First-principles data

According to PBE, NiO [Fm-3m] (-1.2% biaxial strain in the (001) plane) (remark: not the ground state) has a volume per atom of 9.2 Å3/atom. In experiments on unstrained NiO (Fm-3m), the volume is 9.11 Å³/atom (diffraction).
At the PBEsol level, TiAl₂CaO₆ [R32] shows a volume per atom of 9.6 Å3/atom.
According to vdW-DF2, Ca2Sb [I4/mmm] has a volume per atom of 33.1 Å3/atom. In the lab, Ca2Sb (I4mm) shows a volume of 30.04 Å³/atom (diffraction).
At the PBEsol level, SnBaK₂O₄ [C2/m] (+2.4% biaxial strain in the (100) plane) shows a volume per atom of 17.8 Å3/atom.
According to PBEsol, CuBa₂O₂Cl [R3̄m] (+2% biaxial strain in the (0001) plane) has a volume per atom of 24.7 Å3/atom. As measured, unstrained CuBa2O2Cl (R-3m) has a volume of 24.99 Å³/atom (diffraction).
According to PBEsol, KLaTiNbO6 [F-43m] has a volume per atom of 12.3 Å3/atom.
According to PBEsol, In₂Sc₃N₅ [R3̄m] (-2.4% biaxial strain in the (0001) plane) has a volume per atom of 11.3 Å3/atom.
At the MACE-MPA-0 (machine-learned potential) level, rock-salt lead monoselenide (-0.5% biaxial strain in the (111) plane) shows a volume per atom of 30.1 Å3/atom. Experimentally, unstrained PbSe (Fm-3m) has a volume of 28.45 Å³/atom (120 K, diffraction).
At the r²SCAN level, AlYBN₃ [P3m1] shows a volume per atom of 11.2 Å3/atom.
At the PBE level, L12 PtFe₃ (+1% biaxial strain in the (001) plane) shows a volume per atom of 13.0 Å3/atom. Experiment gives unstrained PtFe3 (Pm-3m) a volume of 12.97 Å³/atom (diffraction).
At the PBE+U level, Mn₂ScCsF₁₀ [Pmma] shows a volume per atom of 14.5 Å3/atom.
At the RPBE level, PbHgS2 [P-4m2] shows a volume per atom of 32.8 Å3/atom.
At the PBEsol level, Zn₄LaLiGe₄ [P4mm] (-1.5% uniaxial strain along [110]) shows a volume per atom of 18.7 Å3/atom.
According to PBE, ZnMg₃O₄ [R3̄m] has a volume per atom of 9.8 Å3/atom.
At the PBE+D3(BJ) level, GaLiF₄ [R3̄m] shows a volume per atom of 10.3 Å3/atom.
At the LAK level, AlRuCo [F4̄3m] (remark: doubtful) shows a volume per atom of 16.4 Å3/atom.
At the PET-OMAD-S (machine-learned potential) level, TiHf₂N₃ [C2/m] (-2% uniaxial strain along [001]) shows a volume per atom of 10.7 Å3/atom.
According to BLYP, rutile TiO2 [P42/mnm] has a volume per atom of 11.0 Å3/atom. When it is measured, the volume is 10.39 Å³/atom (diffraction).
At the PBEsol level, VTiO₄ [P2₁/c] (-0.5% biaxial strain in the (001) plane) shows a volume per atom of 9.9 Å3/atom.
At the AM05 level, bcc molybdenum shows a volume per atom of 15.3 Å3/atom. When it is measured, the volume is 15.59 Å³/atom (diffraction).
According to PBE, Cs3Rb2Cl5 [P4/mmm] has a volume per atom of 35.1 Å3/atom.
At the MACE-MPA-0 (machine-learned potential) level, NiTiGeSi [Pm] (-0.8% biaxial strain in the (001) plane) shows a volume per atom of 14.2 Å3/atom.
According to PBE, LaRhSi3 [I4mm] has a volume per atom of 18.2 Å3/atom.
At the PET-OMat-S (machine-learned potential) level, caesium magnesium bromide [P6₃/mmc] shows a volume per atom of 35.1 Å3/atom.
According to PBEsol, Pt3NiGe2Si2 [Pm] (+2.4% uniaxial strain along [001]) has a volume per atom of 15.0 Å3/atom.
According to PBE, MoHfO₅ [Pmn2₁] (-1.2% uniaxial strain along [010]) has a volume per atom of 14.4 Å3/atom.
At the r²SCAN level, α-LiAlO2 [R-3m] shows a volume per atom of 8.0 Å3/atom. In the lab, LiAlO2 (P41212) shows a volume of 10.52 Å³/atom (diffraction).
At the PBE+D3(BJ) level, Al₂SeS [P6̄m2] shows a volume per atom of 23.0 Å3/atom.
At the PET-OMat-S (machine-learned potential) level, W [P63/mmc] shows a volume per atom of 16.6 Å3/atom. Experiment gives W (Im-3m) a volume of 15.85 Å³/atom (298 K, diffraction).
At the PBE+D3(BJ) level, TiPbCl₆ [R3] shows a volume per atom of 27.4 Å3/atom.
At the PBE+D3(BJ) level, MoWSe₄ [Pmma] shows a volume per atom of 19.8 Å3/atom.
According to r²SCAN, CoIrSi₂ [P2₁] has a volume per atom of 12.0 Å3/atom.